Computed values

[r2SCAN+rVV10] HfZr4O [C2/c], (310) surface: surface energy = 2.19 J/m2
[r2SCAN meta-GGA] CsCl-type RuSi [Pm-3m]: bulk modulus = 281 GPa
[r2SCAN meta-GGA] CaPtAl [Pnma], (101) surface: surface energy = 0.84 J/m2
[r2SCAN meta-GGA] CuAu-ordered copper indium diselenide, elements: metals: energy of the cheapest swap of two unlike atoms = 0.74 eV
[r2SCAN meta-GGA] Sc4SnO [C2/c], (20-1) surface: surface energy = 1.15 J/m2
[r2SCAN meta-GGA] CuCdIn4 [P4/mcc], (100) surface (remark: on (100), next to In): barrier to splitting adsorbed CO2 in r2SCAN = 1.62 eV, barrier to splitting gaseous CO2 in r2SCAN = 1.533 eV, transition-state energy for splitting CO2 in r2SCAN = 1.53 eV
[r2SCAN+rVV10] MgBeTe2 [I-42d]: density = 4.37 g/cm³, energy above competing phases = 38 meV/atom, cohesive energy = 3.38 eV/atom
[r2SCAN+U] V3O5 (trivanadium pentoxide) [P-1], (01-2) surface: adsorption energy of NH3 on a metal or metalloid ion = -1.40 eV
[r2SCAN meta-GGA] ZrTiAl [P63/mmc], (11-24) surface: work function = 3.86 eV
[DFT (PBEsol)] Zr6FeSn2 [P-62m]: formation energy = -0.45 eV/atom
[band alignment in G0W0 (on r2SCAN's bands)] ordered Mg0.75Zn0.25Te [I-42m], (110) surface: electron affinity by G0W0 at the most stable face = 3.30 eV
[HSE06 hybrid DFT] SnBr2 [Pnma]: calculated band gap = 3.14 eV [experimental value: band gap = 3.4 eV (powder, 300 K, diffuse reflectance)]
[the study of doping limits (r2SCAN, against HSE06's band edges)] BaSr2MgSi2O8 [P-3m1]: n-type doping limit below the conduction-band bottom = 1.36 eV, p-type doping limit above the valence-band top = 0.67 eV
[r2SCAN meta-GGA] Ti (titanium) [P4132], (100) surface (remark: perhaps lowered by a distortion): surface energy = 1.90 J/m2 [experimental value: Ti (P63/mmc): mean surface energy = 1.7 J/m²]
[r2SCAN meta-GGA] Ba3ZnO4 [R-3c]: elongation of the equilibrium shape = 1, flatness of the equilibrium shape = 1.343, share of the equilibrium shape on its main form of face = 29 %, mean surface energy of the equilibrium shape = 0.69 J/m², formation energy of a 5 nm particle = -2.402 eV per atom, sphericity of the equilibrium shape = 0.94
[r2SCAN meta-GGA] MnCo3Ga2 [Cmmm]: largest atomic moment = 3.36 μB, magnetisation = 0.00 T, size of the spin polarisation at Fermi level = 0.00 %, lead of parallel spins over the best other order = -28 meV per magnetic atom
[r2SCAN+rVV10] Pb2Bi2Se5 [P-3m1], (0001) surface: ionization potential = 6.08 eV
[r2SCAN+rVV10] MgAl2O4 spinel [Fd-3m], (100) surface: semilocal electron affinity = 0.48 eV, semilocal ionisation energy = 6.66 eV
[r2SCAN meta-GGA] SrSmAlO4 [I4mm], neutral O vacancy (remark: 4f moments left out): change of the net moment by a vacancy = 0.00 μB
[r2SCAN meta-GGA] Y4C7 [P21/c], N_i defect (remark: may include the filling of a band): binding energy of one added N atom = 1.09 eV
[HSE06 hybrid DFT] SrNdAlO4 [I4mm] (remark: 4f levels left out): calculated least direct gap = 5.05 eV
[r2SCAN meta-GGA] ErHf3N4 [Pm-3m]: volume = 12.1 Å³/atom
[r2SCAN meta-GGA] Y5ThN4 [C2/m]: density = 6.43 g/cm³, energy above competing phases = 114 meV/atom, cohesive energy = 6.02 eV/atom, states at Fermi level = 0.40 per eV per atom
[r2SCAN meta-GGA] Hf16C5N3 [R-3m]: density = 12.77 g/cm³, energy above competing phases = 53 meV/atom, cohesive energy = 7.38 eV/atom, states at Fermi level = 0.46 per eV per atom
[r2SCAN meta-GGA] V4Cr5 [I4/mmm]: bulk modulus = 125 GPa
[an optimally tuned hybrid (PBE-based, with a spin-orbit correction)] InGaSe2 [P3m1]: calculated excess of the least direct gap over the band gap, by the optimally tuned hybrid = 0.52 eV
[RPBE] In3Te2 [R-3m], (01-15) surface (remark: relaxed again to a volume 10% larger than its try's): adsorption energy of OH by RPBE = 0.15 eV, adsorption energy of OOH by RPBE = 3.55 eV, adsorption energy of OH less that of OOH by RPBE = -3.405 eV
[r2SCAN+rVV10] BeCdSn2As4 [I-42m], (114) surface (remark: may be polar): surface energy = 0.86 J/m2
[r2SCANh] LiBiZn14Ge16O48 [R3], without spin polarization: density = 6.39 g/cm³
[r2SCAN meta-GGA] Sc6Sb5Te [C2/m]: shear modulus = 43 GPa, Young's modulus = 107 GPa
[r2SCAN meta-GGA] CaY2O4 [Pnma]: formation energy = -3.63 eV/atom
[r2SCAN meta-GGA] KYP2O7 (potassium yttrium pyrophosphate) [Cmcm]: depth of the self-trapped hole's level = 2.70 eV, hole self-trapping energy = 1.099 eV